Q: What does HSE give for a (001)-oriented surface of Ba₂IrO₃ (Immm, #71) (thickness t = 13.3 Å)?
A: The calculated energy gap is 0.00 eV.

Task: estimate the WC result for BaSrNiF₆ (P3m1, #156).
Answer: formation energy per atom -3.10 eV per atom

Q: What does HSE give for Nb₄CuNiAl₆ (P2/m, #10)?
A: The calculated energy gap is 0.00 eV.

Q: What does HLE17 give for Si₅C (P4̄m2, #115)?
A: The mean density of states in a window of roughly ±0.4 eV centred on EF is 0.012 states/eV per atom.

Task: estimate the HSE result for the (010) surface of GaO (Immm) (6.0 Å film).
Answer: surface formation energy 0.53 J/m^2

Task: estimate the GGA-PBEsol result for the (001) surface of CuTeSe (P213) (12.6 Å film).
Answer: surface formation energy 0.25 J/m^2

Q: What does GGA-PBEsol give for a (010)-oriented surface of Sc₂Te₃ (Immm, #71) (thickness t = 17.3 Å)?
A: The E_vac − E_VBM is 4.86 eV.

Q: What does r²SCAN give for the (101) surface of RhAuIn4 (P4/mmm) (7.4 Å film)?
A: The workfunction is 4.13 eV.

Task: estimate the HSE result for the (10-10) surface of NbCo (P63/mmc) (4.3 Å film).
Answer: magnetic moment per atom 0.97 μB per atom

Task: estimate the HLE17 result for a (100)-oriented surface of InSbSe₃ (Pnma, #62) (thickness t = 10.1 Å).
Answer: E_vac − E_VBM 7.15 eV

Q: What does r²SCAN give for a (100)-oriented surface of Ca₂ZnNAs (P2₁/m, #11) (thickness t = 12.7 Å)?
A: The avg. NN distance rNN is 2.230 Å, the film thickness (nucleus to nucleus) is 10.52 Å and the separation of the closest pair of atoms is 1.907 Å.

Task: estimate the GGA-PBEsol result for C incorporated on the N sublattice (CN) (site 1 of 3) in Al₅BN₃As₃ (P3m1, #156) (substituted fraction x = 1/12).
Answer: mean density of states in a window of roughly ±0.4 eV centred on EF 0.097 states/eV per atom

Q: What does r²SCAN give for V3S4 (P63/m)?
A: The unit-cell parameter a is 9.089 Å and the length of lattice vector c is 3.233 Å.
Measurements on it find a = 9.099, c = 3.297 Å (100 K, diffraction).

Task: estimate the r²SCAN result for a (112̄0)-oriented surface of VMo₂CrN₄ (P3m1, #156) (thickness t = 5.5 Å).
Answer: surface formation energy 2.70 J/m^2

Task: estimate the r²SCAN result for a (010)-oriented surface of Sr₂CaGa₂Ge₂ (Immm, #71) (thickness t = 4.6 Å).
Answer: workfunction 2.80 eV

Q: What does HSE give for a (100)-oriented surface of Fe₇Si (I4/mmm, #139) (thickness t = 3.9 Å)?
A: The workfunction is 4.65 eV.

Task: estimate the r2SCAN+rVV10 result for a (010)-oriented surface of PbO (P2₁2₁2₁, #19) (thickness t = 8.2 Å).
Answer: electron affinity 2.33 eV

Task: estimate the r²SCAN result for neutral Ga on the Mn site (GaMn) in Mn₆FeGaN₂ (Fm3̄m, #225) (40 atoms/cell).
Answer: average outward displacement of the defect's nearest neighbors 0.077 Å and largest displacement of a host atom 0.077 Å

Task: estimate the r2SCAN+D3(BJ) result for a neutral N interstitial in Ta2V3Mo (R-3m) (24-atom cell).
Answer: mean density of states in a window of roughly ±0.4 eV centred on EF 0.536 states/eV per atom

Task: estimate the HSE result for a (110)-oriented surface of Y₄RuCu₃ (P4/mmm, #123) (thickness t = 9.6 Å) (remark: doubtful: it includes the strain energy of another functional's geometry).
Answer: surface formation energy 1.22 J/m^2

Task: estimate the optB88-vdW result for Cu3Au-type PdCu₃.
Answer: mean density of states in a window of roughly ±0.4 eV centred on EF 0.362 states/eV per atom

Q: What does r²SCAN give for a neutral Zn monovacancy (VZn) (6-fold site) in SrZn₂In (R3m, #160) (32 atoms per supercell, pure elements as reference)?
A: The energy of formation is 0.90 eV.

Q: What does HSE give for a (110)-oriented surface of Nb₂RuTe₄ (C2/m, #12) (thickness t = 3.5 Å) (remark: doubtful: it includes the strain energy of another functional's geometry)?
A: The surface formation energy is 0.85 J/m^2.

Task: estimate the r²SCAN result for CaAu₂Si₂ (I4/mmm, #139).
Answer: mean density of states in a window of roughly ±0.2 eV centred on EF 0.259 states/eV per atom